Calculated properties

formula  space group  system  experiment  functional  remark  ω_max(Γ) [cm^-1]
kesterite Cu2CdGeSe4  #82  -  Cu2CdGeSe4 (Pmn21): highest zone-centre phonon 277 cm⁻¹ (powder, 295 K, micro-Raman)  DFT (PBEsol)  without LO-TO splitting  245
tetragonal ordered Hf0.5Ti1.5MoPt  #107  (110)-plane biaxial strain: +1.2%  -  PET-OMat-S (machine-learned potential)  without LO-TO splitting  272
trigonal Mg2Al2Te4Se  #164  -  -  vdW-DF2  without LO-TO splitting  369
orthorhombic TaRuAl  #74  -  -  PET-OMat-S (machine-learned potential)  without LO-TO splitting  509
SrThF6  Fm-3m  -  -  DFT (PBEsol)  without LO-TO splitting  558
rhombohedral TlO3Cl  #160  -  -  r2SCAN meta-GGA  without LO-TO splitting  929
rhombohedral RbLi2Sb  #160  -  -  PET-OMat-S (machine-learned potential)  without LO-TO splitting  376
CuAlSnSe4  I-4  -  -  PET-OMat-S (machine-learned potential)  without LO-TO splitting  334
Rb2CaZnF6  Fm-3m  on the lattice of Rb2CaCdF6  -  r2SCAN meta-GGA  without LO-TO splitting  415
Al2BP3  P3m1  at 3 GPa  -  DFT (PBEsol)  without LO-TO splitting  718
tetragonal Hf2Al  #140  -  -  PET-OMat-S (machine-learned potential)  without LO-TO splitting  406
Na2LiTaS4  P-42m  -1% uniaxial strain along [100]  -  DFT (PBEsol)  without LO-TO splitting  443
cubic CrS2  #205  -  -  SevenNet-l3i5 (machine-learned potential)  without LO-TO splitting  303
chalcopyrite AgInTe2  -  (100)-plane biaxial strain: -1.6%  unstrained AgInTe2 (I-42d): highest zone-centre phonon 168 cm⁻¹ (far-infrared reflectivity)  DFT (PBEsol)  without LO-TO splitting  167
chalcopyrite CuGaTe2  -  under uniaxial strain of -0.75% in the [001] direction  -  HSE06 hybrid DFT  without LO-TO splitting  210
hexagonal Ti2CSi  #194  (0001)-plane biaxial strain: +1%  -  HISS  without LO-TO splitting  655
chalcopyrite CdSnAs2  #122  (100)-plane biaxial strain: -1.5%  -  DFT-LDA  without LO-TO splitting  236
MgZnO2  I41/amd  -  -  MACE-MPA-0 (machine-learned potential)  without LO-TO splitting  460
trigonal ordered Si0.5Ge0.5  #156  -  Si0.5Ge0.5 (diamond-type random alloy, Fd-3m): highest zone-centre phonon 490 cm⁻¹ (film, 300 K, Raman scattering)  r2SCAN meta-GGA  without LO-TO splitting  415
hexagonal KPbSb  #186  -  -  DFT (PBEsol)  without LO-TO splitting  148
tetragonal AgIn2PSe2  #119  -  -  PET-OMat-S (machine-learned potential)  without LO-TO splitting  294
CrB-type WB  -  under uniaxial strain of -1.2% in the [010] direction  -  r2SCAN meta-GGA  without LO-TO splitting  658
B1 MgSe  -  under uniaxial strain of -3% in the [111] direction  -  r2SCAN meta-GGA  without LO-TO splitting  193
tetragonal SrMn2Bi2  #139  at p = 0.5 GPa  -  SevenNet-0 (machine-learned potential)  doubtful: it relaxed to a cell whose proportions differ from the given one's by over 8%; without LO-TO splitting  159
cubic TaNiCu4  #216  with the lattice vectors of TaPtCu4  -  EAM (force field)  without LO-TO splitting  408
rock-salt BaO  #225  +3% shear, axes [001] and [110]  unstrained BaO (Fm-3m): highest zone-centre phonon 146 cm⁻¹ (infrared TO mode)  DFT (PBEsol)  without LO-TO splitting  79
tetragonal Pd2CoAu  #123  -  -  optB86b-vdW  without LO-TO splitting  237
trigonal ordered Cd0.5Zn0.5S0.75Te0.25  #156  -  -  r2SCAN meta-GGA  without LO-TO splitting  323
tetragonal TiPtCu2  #123  -  -  r2SCAN meta-GGA  without LO-TO splitting  240
trigonal Ti2Sn3S10  #164  -  -  DFT-LDA  without LO-TO splitting  377
NaGaAs  C2/m  -2% biaxial strain in the (001) plane  -  DFT (PBEsol)  without LO-TO splitting  268
Pb5SSeTe3  R3m  -  -  DFT (PBEsol)  without LO-TO splitting  209